Crystal	Space group	Theory	Remark	Static dielectric constant	experiment
scheelite-type KIO$_{4}$	-	r2SCANh	-	5.6	static permittivity 5.09 (scheelite structure, polycrystal, 298 K)
LiAl(PO$_{4}$)(OH)	P-1	HSE06+D3	-	6.8	-
α-CsCl	Pm-3m	HSEsol	-	7.9	static permittivity 7.2
corundum-type Mg$_{4}$Nb$_{2}$O$_{9}$	-	r2SCAN+D4	-	13.0	static permittivity 11 (ceramic, at microwave frequency)
cubic BaF2	Fm-3m	PBE+D3	-	8.6	static permittivity 7.16 (fluorite, 200 K)
CoBr2	P-3m1	revPBE	it relaxed far from the starting structure	6.5	-
chalcopyrite ZnSiAs$_{2}$	-	DFT (PBE)	-	15.0	-
B3 BeTe	-	DFT-LDA	-	8.4	-
SmPO$_{4}$	P2$_{1}$/c	DFT (PBEsol)	-	11.6	static permittivity 11.1 (ceramic, microwave frequency)
zinc-blende ZnTe	-	RPBE	-	12.4	static permittivity 10.4 (cubic, 300 K)
CdSb	Pbca	r2SCAN meta-GGA	-	29.8	static permittivity 16.4
Mg$_{3}$(BO$_{3}$)$_{2}$	Pnnm	r2SCANh	-	7.0	static permittivity 7.2 (ceramic, at 16 GHz)